r2SCAN meta-GGA gives ZrCoGe in Pnma (+1% biaxial strain in the (001) plane) a theoretical band gap of 0.00 eV. HSE06 hybrid DFT predicts that the tungsten nickel phosphide WNiP in P-62m, no. 189 (-3.6% uniaxial strain along [0001], other dimensions held) has a theoretical band gap of 0.00 eV. HSE06 hybrid DFT predicts that BaSrHf2O6 in Fm-3m has a theoretical band gap of 5.27 eV. PBEsol+DMFT gives Pb4MnSe2Te3 in I4mm (+2.4% biaxial strain in the (001) plane) (remark: not the ground state) a theoretical band gap of 0.74 eV. B3LYP gives YbOCl (ytterbium oxide chloride) in R-3m, no. 166 (-1% uniaxial strain along [11-20]) (remark: 4f levels left out) a theoretical band gap of 6.44 eV. HSE06+D3(BJ) gives C<sub>7</sub>H<sub>6</sub>ClNO<sub>4</sub>S in P-1, no. 2 a theoretical band gap of 3.69 eV. In the lab, unstrained LaVO4 (monoclinic monazite, P21/c) shows a band gap of 3.5 eV (powder). DD-RSH-CAM predicts that tetragonal lanthanum orthovanadate in I4<sub>1</sub>/amd, no. 141 (+2.25% biaxial strain in the (001) plane) has a theoretical band gap of 6.30 eV. In experiments on S (orthorhombic, Fddd) at ambient pressure, the band gap is 2.6 eV. HSE06+D3 gives rhombohedral sulphur in R-3, no. 148 (at 8 GPa) a theoretical band gap of 2.65 eV. DD-RSH-CAM predicts that CaNaSbCl<sub>6</sub> in P312, no. 149 has a theoretical band gap of 5.35 eV. HSEsol predicts that the palladium selenide Pd<sub>2</sub>Se<sub>3</sub> in R-3m, no. 166 (at 1 GPa) has a theoretical band gap of 0.00 eV. rVV10 gives C6Al2Cl10N2S4 in P-1 (at 1.5 GPa) a theoretical band gap of 0.78 eV. HSE06 hybrid DFT gives SbB3N4 in Amm2 a theoretical band gap of 0.00 eV. Experiment gives SnAu (P63/mmc) a band gap of 0 eV (B8_1, a metal, no gap). r²SCAN-L predicts that δ-SnAu in P6<sub>3</sub>/mmc, no. 194 has a theoretical band gap of 0.00 eV. r²SCAN50 gives C18H14O2Se2 in P-1 (+3% biaxial strain in the (001) plane, other dimensions held) a theoretical band gap of 3.82 eV. Measurements on unstrained NbTe2 (C2/m) find a band gap of 0 eV (a metal, no gap). HSE06+D3(BJ) predicts that 1T-niobium(IV) telluride in P-3m1, no. 164 (-2.4% uniaxial strain along [11-20]) has a theoretical band gap of 0.00 eV. optB88-vdW predicts that C<sub>6</sub>Br<sub>6</sub> in P2<sub>1</sub>/c, no. 14 has a theoretical band gap of 2.44 eV. DFT-LDA gives FeBr3 in R-3 (at 1 GPa) a theoretical band gap of 0.33 eV. HSE06 hybrid DFT predicts that the strontium vanadium fluoride SrVF<sub>6</sub> in R-3m, no. 166 (spins ferromagnetic) has a theoretical band gap of 3.23 eV. SCAN gives GaBN<sub>2</sub> in P-4m2, no. 115 a theoretical band gap of 3.64 eV. AM05 predicts that Hg<sub>5</sub>Se<sub>4</sub>Te in R3m, no. 160 (-3% biaxial strain in the (0001) plane) has a theoretical band gap of 0.00 eV. MS2 gives Rh8Cu in I4/mmm (at 8 GPa) a theoretical band gap of 0.00 eV. As measured, unstrained In2Te3 (F-43m) has a band gap of 1.0 eV (298 K). TM predicts that Bi2Te3-type In2Te3 in R-3m (+6.75% shear strain between [1-100] and [11-20]) has a theoretical band gap of 0.00 eV. HSE06 hybrid DFT gives V<sub>2</sub>FeBaAgNaO<sub>8</sub> in P3m1, no. 156 (remark: doubtful: a missing or small moment may come from starting with too little spin, or none) a theoretical band gap of 2.97 eV. HSE06+D3 gives PF<sub>3</sub> (trifluorophosphine) in Ama2, no. 40 (-0.75% biaxial strain in the (100) plane) a theoretical band gap of 7.27 eV.